DFT results

r²SCAN run on Pt2ScSi3 in C2/m finished: shear modulus = 62.7 GPa, Young's modulus = 167 GPa, Poisson ratio = 0.33, density = 9.02 g/cm³, hydrostatic bulk modulus = 164 GPa, universal anisotropy index = 0.32
r²SCAN run on Pu2Zn17 in R-3m finished: shear modulus = 59.6 GPa, Young's modulus = 147 GPa, Poisson ratio = 0.23, density = 8.90 g/cm³, hydrostatic bulk modulus = 90.9 GPa, universal anisotropy index = 0.02
r²SCAN run on Ca2P2O7 in C2/m finished: shear modulus = 46.7 GPa, Young's modulus = 121 GPa, Poisson ratio = 0.30, density = 2.94 g/cm³, hydrostatic bulk modulus = 98.4 GPa, universal anisotropy index = 1.8; vs expt.: Ca2P2O7 (phase not stated): density = 3.09 g/cm³ (288 to 298 K)
r²SCAN+U+rVV10 run on O7V3 in Pmmn finished: shear modulus = 45.2 GPa, Young's modulus = 113 GPa, Poisson ratio = 0.25, density = 3.65 g/cm³, hydrostatic bulk modulus = 48.9 GPa, universal anisotropy index = 3.8; vs expt.: O7V3 (C2/c): density = 3.61 g/cm³
r²SCAN run on Ir2SbSn in Pmc21 finished: shear modulus = 63.2 GPa, Young's modulus = 166 GPa, Poisson ratio = 0.31, density = 13.6 g/cm³, hydrostatic bulk modulus = 134 GPa, universal anisotropy index = 1.0
r²SCAN+rVV10 run on MgGaAlTe2Se2 in P1 finished: shear modulus = 18.9 GPa, Young's modulus = 48.0 GPa, Poisson ratio = 0.27, density = 4.44 g/cm³, hydrostatic bulk modulus = 34.9 GPa, universal anisotropy index = 1.4
r²SCAN run on Al3Ca3Ge2Ni in P-62m finished: shear modulus = 54.0 GPa, Young's modulus = 129 GPa, Poisson ratio = 0.19, density = 3.77 g/cm³, hydrostatic bulk modulus = 69.8 GPa, universal anisotropy index = 0.24
r²SCAN+U run on CsCe2Cl6 in P-31m finished: shear modulus = 3.8 GPa, Young's modulus = 10.0 GPa, Poisson ratio = 0.33, density = 2.86 g/cm³, hydrostatic bulk modulus = 8.3 GPa, universal anisotropy index = 2.3
r²SCAN run on CaIrTa in P4/nmm finished: shear modulus = 37.9 GPa, Young's modulus = 99.4 GPa, Poisson ratio = 0.31, density = 9.75 g/cm³, hydrostatic bulk modulus = 81.6 GPa, universal anisotropy index = 0.54
r²SCAN run on AlBeNa3O8Si2 in P21212 finished: shear modulus = 51.7 GPa, Young's modulus = 128 GPa, Poisson ratio = 0.23, density = 2.69 g/cm³, hydrostatic bulk modulus = 80.0 GPa, universal anisotropy index = 0.41; vs expt.: density = 2.4 g/cm³ (orthorhombic, single crystal, measured density)
r²SCAN+rVV10 run on La9Bi5O5 in P4/n finished: shear modulus = 32.9 GPa, Young's modulus = 85.1 GPa, Poisson ratio = 0.30, density = 7.56 g/cm³, hydrostatic bulk modulus = 69.3 GPa, universal anisotropy index = 1.3
r²SCAN run on CaBe2Ge2-type CeIr2Si2 finished: shear modulus = 80.7 GPa, Young's modulus = 210 GPa, Poisson ratio = 0.30, density = 11.3 g/cm³, hydrostatic bulk modulus = 177 GPa, universal anisotropy index = 0.02
r²SCAN run on ZrTiCu in P4/mmm finished: shear modulus = 52.6 GPa, Young's modulus = 138 GPa, Poisson ratio = 0.31, density = 6.51 g/cm³, hydrostatic bulk modulus = 122 GPa, universal anisotropy index = 0.64
r²SCAN run on MgPt2Y2 in P4/mbm finished: shear modulus = 31.0 GPa, Young's modulus = 83.9 GPa, Poisson ratio = 0.36, density = 8.92 g/cm³, hydrostatic bulk modulus = 96.5 GPa, universal anisotropy index = 0.57
r²SCAN+rVV10 run on La4S3Se in Cmmm finished: shear modulus = 40.2 GPa, Young's modulus = 104 GPa, Poisson ratio = 0.29, density = 5.84 g/cm³, hydrostatic bulk modulus = 83.5 GPa, universal anisotropy index = 2.8
r²SCAN+rVV10 run on P4O6S4 in I-4c2 finished: shear modulus = 6.5 GPa, Young's modulus = 16.1 GPa, Poisson ratio = 0.24, density = 2.18 g/cm³, hydrostatic bulk modulus = 10.2 GPa, universal anisotropy index = 0.15
r²SCAN run on MgCoSn4 in I4/mcm finished: shear modulus = 27.1 GPa, Young's modulus = 71.3 GPa, Poisson ratio = 0.32, density = 7.11 g/cm³, hydrostatic bulk modulus = 64.3 GPa, universal anisotropy index = 0.67
r²SCAN run on Ca2O4Ru in Pbca finished: shear modulus = 50.6 GPa, Young's modulus = 135 GPa, Poisson ratio = 0.34, density = 4.56 g/cm³, hydrostatic bulk modulus = 136 GPa, universal anisotropy index = 1.2
r²SCAN run on Cu2As in P4/nmm finished: shear modulus = 31.8 GPa, Young's modulus = 87.7 GPa, Poisson ratio = 0.38, density = 8.00 g/cm³, hydrostatic bulk modulus = 118 GPa, universal anisotropy index = 0.39
r²SCAN+rVV10 run on C6H8CoO4 in P2/c finished: shear modulus = 7.4 GPa, Young's modulus = 19.7 GPa, Poisson ratio = 0.34, density = 1.96 g/cm³, hydrostatic bulk modulus = 19.3 GPa, universal anisotropy index = 11
r²SCAN+U run on CaFeLaO4 in I4mm finished: shear modulus = 72.5 GPa, Young's modulus = 188 GPa, Poisson ratio = 0.30, density = 5.43 g/cm³, hydrostatic bulk modulus = 156 GPa, universal anisotropy index = 0.21
r²SCAN+rVV10 run on C3H14FGe2InN2O7 in P-1 finished: shear modulus = 14.5 GPa, Young's modulus = 37.3 GPa, Poisson ratio = 0.28, density = 2.83 g/cm³, hydrostatic bulk modulus = 25.1 GPa, universal anisotropy index = 2.1
r²SCAN run on AlSrZn11 in C2/m finished: shear modulus = 54.3 GPa, Young's modulus = 132 GPa, Poisson ratio = 0.21, density = 6.65 g/cm³, hydrostatic bulk modulus = 76.2 GPa, universal anisotropy index = 0.17
r²SCAN run on AlMg3Sc4 in P4/mmm finished: shear modulus = 32.6 GPa, Young's modulus = 82.1 GPa, Poisson ratio = 0.26, density = 2.62 g/cm³, hydrostatic bulk modulus = 57.0 GPa, universal anisotropy index = 5.5
r²SCAN run on Hf2Pt9Sn in P4/mmm finished: shear modulus = 92.4 GPa, Young's modulus = 245 GPa, Poisson ratio = 0.33, density = 19.1 g/cm³, hydrostatic bulk modulus = 237 GPa, universal anisotropy index = 0.22
r²SCAN+rVV10 run on Ba3InSe4Br in I4/mcm finished: shear modulus = 21.8 GPa, Young's modulus = 54.9 GPa, Poisson ratio = 0.26, density = 5.45 g/cm³, hydrostatic bulk modulus = 37.3 GPa, universal anisotropy index = 0.12
r²SCAN run on O4TaY in P21/c finished: shear modulus = 93.2 GPa, Young's modulus = 241 GPa, Poisson ratio = 0.29, density = 7.06 g/cm³, hydrostatic bulk modulus = 189 GPa, universal anisotropy index = 2.0; vs expt.: O4TaY (P2/c): Young's modulus = 182 GPa (film, nanoindentation); O4TaY (phase not stated): density = 7.5 g/cm³ (Nb-activated phosphor)
r²SCAN run on C2GeSbTi4 in P-6m2 finished: shear modulus = 91.1 GPa, Young's modulus = 229 GPa, Poisson ratio = 0.25, density = 6.03 g/cm³, hydrostatic bulk modulus = 155 GPa, universal anisotropy index = 0.16
r²SCAN run on B2Fe5Ta2V in P4/mbm finished: shear modulus = 158 GPa, Young's modulus = 382 GPa, Poisson ratio = 0.21, density = 10.9 g/cm³, hydrostatic bulk modulus = 214 GPa, universal anisotropy index = 0.32
r²SCAN run on Ga4Ge4La3 in P2/m finished: shear modulus = 50.9 GPa, Young's modulus = 122 GPa, Poisson ratio = 0.20, density = 6.34 g/cm³, hydrostatic bulk modulus = 67.7 GPa, universal anisotropy index = 0.27
r²SCAN+U run on FeO3Sr2 in Immm finished: shear modulus = 58.0 GPa, Young's modulus = 147 GPa, Poisson ratio = 0.27, density = 5.15 g/cm³, hydrostatic bulk modulus = 101 GPa, universal anisotropy index = 0.42
r²SCAN run on Mo2NbTa3 in P4/mmm finished: shear modulus = 56.9 GPa, Young's modulus = 157 GPa, Poisson ratio = 0.38, density = 13.4 g/cm³, hydrostatic bulk modulus = 217 GPa, universal anisotropy index = 0.44